DFT results

We ran DD-PBE0 on cubic C6N4 (P-43m) and found that its calculated bandgap is 5.67 eV. When hexagonal In3PdIrNb3 (P-6) is calculated with r²SCAN, the volume per atom is 18.6 Å^3/atom. We ran GGA-PBEsol on tetragonal RbClF (I4/mmm) and found that its static dielectric constant κ is 8.5. We ran r²SCAN on Y3Ni4Pb4 (Immm) and found that its volume per atom is 20.7 Å^3/atom. When famatinite-type In0.75Ga0.25As (-3% axial strain in the [001] direction) is calculated with GGA-PBEsol, the calculated bandgap is 0.00 eV. Experiment gives unstrained In0.75Ga0.25As (alloy, F-43m) a band gap of 0.57 eV (13 K, photoluminescence). We ran GGA-PBEsol on cubic AlPt3 (Pm-3m) (biaxial ε∥ = +2%, (111) plane) and found that its mean density of states in a window of roughly ±0.2 eV centred on EF is 0.670 states/eV per atom, its Fermi velocity averaged over the Fermi surface is 3.843 10⁵ m/s, its strain energy per atom is 14.44 meV per atom and its mean in-plane stress σ∥ (positive = tensile) is 7.947 GPa. When orthorhombic Al2In2NAs3 (Cmmm) is calculated with WC, the mean density of states in a window of roughly ±0.2 eV centred on EF is 0.383 states/eV per atom. When trigonal Mg2HgS2Se (P3m1) is calculated with DFT-LDA, the ΔEf is -1.04 eV per atom. We ran HSE on BaBe2MgB2O6F2 (P-3) and found that its calculated minimum direct band gap is 8.156 eV. We ran rVV10 on triclinic C36H22Br3N10 (P-1) (remark: doubtful) and found that its lowest zone-centre optic mode frequency (negative when imaginary) is 28.09 cm-1. We ran MS0 on tetragonal HgSn4Se5 (I4/m) and found that its mean density of states in a window of roughly ±0.2 eV centred on EF is 0.294 states/eV per atom. When orthorhombic Zn2Au3Cu3Ba8 (Fmm2) (Fmm2 ordered phase, 25% dissimilar pairs) is calculated with GGA-PBEsol, the mean density of states in a window of roughly ±0.4 eV centred on EF is 0.756 states/eV per atom and the E_rel (reference: Fmm2 ordering, 100% unlike pairs) is -2.186 meV per atom. When monoclinic C6H8Cl2N2Ni (P2/c) is calculated with r²SCAN+rVV10, the ρ_calc is 1.940 g cm⁻³, the mean nearest-neighbour (NN) spacing is 1.256 angstrom, the a is 6.806 angstrom, the cell parameter along the b axis is 10.19 angstrom, the unit cell dimension c is 6.651 angstrom and the angle β between the conventional lattice vectors a and c is 118.1 °. We ran GGA-PBEsol on trigonal Fe5Si (P-3m1) and found that its mean density of states in a window of roughly ±0.2 eV centred on EF is 0.790 states/eV per atom, its spin polarization near EF is -16.32 %, its VRH shear modulus G is 99.09 GPa, its Hill-averaged Young's modulus is 260.0 GPa, its elastic tensor component C11 is 403.1 GPa and its elastic tensor component C12 is 154.2 GPa. We ran GGA-PBEsol on trigonal AlIn3Sc2N6 (P3m1) (biaxial ε∥ = +1.2%, (0001) plane) and found that its strain energy per atom is 4.301 meV per atom and its mean in-plane stress σ∥ (positive = tensile) is 5.235 GPa. We ran GGA-PBEsol on hexagonal In3TiC3 (P6_3/mmc) and found that its elastic tensor component C33 is 100.1 GPa, its elastic tensor component C44 is 28.27 GPa, its ν_VRH is 0.347, its polycrystalline longitudinal sound velocity is 4.828 km/s, its transverse wave speed cT in a polycrystalline solid is 2.335 km/s and its ΘD (elastic) is 316.8 K. When WCr3P6Sb2 (Cm) is calculated with r²SCAN, the ΔEf is -0.11 eV per atom. When chalcopyrite InAgTe2 (under 4 GPa pressure) is calculated with WC, the calculated minimum direct band gap is 0.220 eV. Experimentally, InAgTe2 (I-42d) at ambient pressure has a smallest direct gap of 1.12 eV (300 K, absorption). When trigonal ordered Hf0.5Ti1.5Ge (P-3m1) is calculated with SevenNet-l3i5 (machine-learned potential), the ΔEf is -0.52 eV per atom. We ran vdW-DF3-opt1 on tetragonal Bi4CuAu4 (I-42m) and found that its mean density of states in a window of roughly ±0.2 eV centred on EF is 0.474 states/eV per atom. When monoclinic BiSc2SbTe6 (Cm) is calculated with TASK, the calculated minimum direct band gap is 1.073 eV. We ran GGA-PBEsol on CrTi2HfN4 (R3m) and found that its ΔEf is -1.59 eV per atom. We ran TM on trigonal Ni3Fe2Ge (P-3m1) and found that its net spin moment is 1.00 μ_B/atom. We ran PET-OMat-S (machine-learned potential) on rhombohedral Sn2In3Ag3Au4 (R3m) and found that its ΔEf is -0.12 eV per atom. We ran DFT-LDA on triclinic W2PbBa3O6F8 (P1) (cell parameters taken from Ba3CaW2O6F8) and found that its directional harmonic mean hole mass ⟨1/mh*⟩⁻¹ is 3.930 m_e. We ran SevenNet-0 (machine-learned potential) on tetragonal Pt7GeSi6 (P4/mmm) (remark: doubtful: it relaxed to a cell whose proportions differ from the given one's by over 8%) and found that its lowest zone-centre optic mode frequency (negative when imaginary) is -77.80 cm-1. We ran MACE-MPA-0 (machine-learned potential) on rhombohedral In2Cu2Ca2Ba (R-3m) (remark: doubtful: it relaxed to a cell whose proportions differ from the given one's by over 8%) and found that its volume per atom is 29.2 Å^3/atom. We ran SOGGA on monoclinic SnLiCl3 (Pm) and found that its lowest zone-centre optic mode frequency (negative when imaginary) is 42.52 cm-1, its ⟨ε∞⟩ is 3.525 and its mean long-wavelength refractive index is 1.878. When hexagonal AlCr2TiC2 (P6_3/mmc) is calculated with GGA-PBEsol, the mean density of states in a window of roughly ±0.4 eV centred on EF is 0.673 states/eV per atom, the spin polarization near EF is 15.02 % and the highest spin magnetic moment among all atomic sites is 0.644 μB. When monoclinic Al4Y3GdO12 (Pm) is calculated with GGA-PBEsol, the ΔEf is -3.42 eV per atom. When SrMgAg5 (I-4m2) (-0.5% biaxial strain in the (001) plane) is calculated with GGA-PBEsol, the calculated bandgap is 0.00 eV. We ran PET-OMat-S+D3(BJ) (machine-learned potential) on trigonal PtHf2S6 (P-3m1) and found that its lowest zone-centre optic mode frequency (negative when imaginary) is 25.58 cm-1.